HSEsol run on c-boron nitride (remark: without LO-TO splitting) finished: highest zone-center phonon = 1094 cm-1 [measured: highest zone-centre phonon = 1055 cm⁻¹ (zinc blende, UV Raman)]
vdW-DF2 run on rhombohedral sulphur finished: longitudinal speed of sound = 3.06 km/s, transverse speed of sound = 1.69 km/s, Debye temperature = 182 K [measured: S (Fddd): Debye temperature = 174 K (calorimetric, from T-cubed law below 20 K)]
r2SCAN+rVV10 run on L12 TiRh₃ finished: longitudinal speed of sound = 6.51 km/s, transverse speed of sound = 3.67 km/s, Debye temperature = 502 K [measured: Debye temperature = 526 K (calorimetric)]
r2SCAN with spin-orbit coupling run on cadmium germanium phosphide chalcopyrite, on the r2SCAN structure (remark: by independent particles and with the shift to HSE06's gap, at long wavelengths) finished: refractive index = 3.17, birefringence = 0.00757 [measured: refractive index = 3.15 (chalcopyrite, at 10600 nm), size of the birefringence = 0.0135 (at 2100 nm, optically positive, prism)]
vdW-DF2 run on Th3P4-type La₃Te₄ finished: longitudinal speed of sound = 3.04 km/s, transverse speed of sound = 1.32 km/s, Debye temperature = 135 K [measured: Debye temperature = 205 K (calorimetric, low-temperature heat capacity)]
MS2 run on copper aluminum telluride [I4̄2d, #122] finished: formation energy = -0.35 eV/atom
r2SCAN+rVV10, corrected for spin-orbit coupling run on hexagonal tantalum diboride finished: formation energy = -0.69 eV/atom [measured: formation enthalpy = -209.3 kJ/mol (hexagonal)]
optB88-vdW run on α-NaFeO2-type KBiSe₂ finished: volume = 30.5 Å³/atom [measured: volume = 30.22 Å³/atom (298 K, diffraction)]